Computed values

At the r²SCAN+rVV10 shifted to the HSE06 gap level, Bi2TeSe2 in #71 shows a calculated energy difference ΔE (absorption onset minus band gap) of 0.16 eV, a photon energy at which the direct absorption coefficient reaches 10 μm⁻¹ of 1.28 eV, a direct-transition absorption coefficient α(589 nm) of 74 per μm and a η_max of an ideal 0.5 μm thick solar cell (direct transitions only) of 20.6 %. At the r²SCAN level, intermetallic NiPt5 in #189 shows a magnetic moment at the Ni site of 1.12 Bohr magnetons. According to r²SCAN, BaCuCrSe3 in Cmcm has a magnetic moment of 0.50 μB/atom. At the r²SCAN+rVV10 level, the calcium zirconium antimonide CaZrSb in #129 shows a mean Bader charge on calcium atoms of 1.35 e, a mean Bader charge on zirconium atoms of 0.57 e and a mean Bader charge on antimony atoms of -1.92 e. When K3Fe2O4 (Fddd) is measured, the volume is 16.22 Å³/atom (diffraction). At the r²SCAN+U level, the potassium iron oxide K3Fe2O4 in #43 shows an average volume per atom of 15.9 Å³/atom. At the r²SCAN level, the lanthanum platinum germanide LaPt2Ge2 in #129 shows a formation enthalpy of -1.03 eV atom⁻¹. At the r²SCAN+rVV10 level, the niobium tungsten telluride NbWTe4 in #8 shows a bulk modulus of 48 GPa. In experiments on NaFeGe2O6 (C2/c), the ordered moment is 4.09 μB (single crystal, for Fe, single-crystal neutron diffraction). According to r²SCAN+U, clinopyroxene NaFeGe2O6 has a maximum spin moment within an atomic sphere of 3.98 Bohr magnetons. At the r²SCAN level, RbAg2PSeS3 in #8 shows a m_h* (4° from a*) of 0.55 m_0, a b-axis hole effective mass of 0.62 m_0 and an effective hole mass along a direction tilted 4° from the c axis of 0.75 m_0. According to r²SCAN, intermetallic Y6ScIn5 in #71 has a volume scaling exponent of the magnetic moment of 0.47 and a bulk modulus of 59.3 GPa. At the HSE level, NiAs-type cobalt(II) selenide shows a calculated energy gap of 0.00 eV. According to r²SCAN, intermetallic MnAl10 in #227 has an avg. Bader vol. (Mn) of 21.7 Å³ and an avg. Bader vol. (Al) of 16.0 Å³. At the r²SCAN level, intermetallic Ti3NbIn2 in #65 shows a mean imaginary part of the interband dielectric function from 800 to 2500 nm of 39. According to r²SCAN, Na2Sc2TeS6 in #12 has a nearest-neighbour Sc–S distance of 2.59 Å, a nearest-neighbour Te–S distance of 2.64 Å and a nearest-neighbour Na–S distance of 2.88 Å. According to r²SCAN, NaLi2SiF8 in #10 has an electron effective mass m_n* (density of states) of 4.9 m_0, a conduction band effective density of states N_c at room temperature of 2.7e+20 cm^-3, an effective mass (holes) of 8.6 m_0, a hole density-of-states effective mass of 6.4 m_0, an effective DOS N_v (T = 300 K) of 4.1e+20 cm^-3 and a splitting between the top valence band and the next same-spin band of 0.22 eV. At the r²SCAN level, La3Y2Mg3 in Immm shows a magnetic moment at the Y site of 0.09 Bohr magnetons. According to r²SCAN+rVV10 shifted to the HSE06 gap, RbNaPu2Br8 in P2/m has a refractive index in the long-wavelength limit of 1.72, a high-frequency dielectric constant of 2.95, an optical constant n at 589 nm of 1.74, a birefringence in the long-wavelength limit of 0.076, an optical anisotropy Δn (589 nm) of 0.083 and an Abbe number (ν_d) of 39. At the r²SCAN level, intermetallic VCu4ZnAl2 in #123 shows a calculated energy gap of 0.00 eV. At the r²SCAN+U level, Li3CoGa3O8 in R-3m shows an O 2p orbital occupancy per atom of 5.0 and an occupied O 2p band centre relative to the VBM of -2.32 eV. At the r²SCAN level, the lanthanum platinum aluminum germanide LaPtAl2Ge in #107 shows a rigidity modulus of 58.7 GPa, an elastic modulus (E) of 148 GPa, a Poisson ratio (ν) of 0.26, a crystal density of 7.64 g/cc, a bulk modulus of 101 GPa and a universal elastic anisotropy index of 0.03. At the r²SCAN+U+rVV10 level, C2H7FeO8P in #14 shows a rigidity modulus of 24.4 GPa, an elastic modulus (E) of 62.5 GPa, a Poisson ratio (ν) of 0.28, a crystal density of 2.56 g/cc, a bulk modulus of 43.8 GPa and a universal elastic anisotropy index of 0.75. At the r²SCAN level, intermetallic Ta6Nb3Mo in #11 shows a Fermi-level density of states g(E_F) in the presence of SOC of 1.16 per eV per atom. At the r²SCAN level, Zr3BS2 in #12 shows an imaginary part of the interband dielectric function at 0.5 eV of 69, an imaginary part of the interband dielectric function at 0.75 eV of 48, an imaginary part of the interband dielectric function at 1 eV of 24, an imaginary part of the interband dielectric function at 1.25 eV of 18, an imaginary part of the interband dielectric function at 1.5 eV of 13 and an imaginary part of the interband dielectric function at 2 eV of 12. At the r²SCAN level, intermetallic BaSr2Ag2Sn2 in #166 shows an elastic stiffness constant C11 of 77.6 GPa, an elastic stiffness constant C12 of 24.0 GPa, an elastic stiffness constant C13 of 16.8 GPa, an elastic stiffness constant C33 of 36.8 GPa, an elastic stiffness constant C44 of 18.5 GPa and an elastic stiffness constant C14 of 0.6 GPa.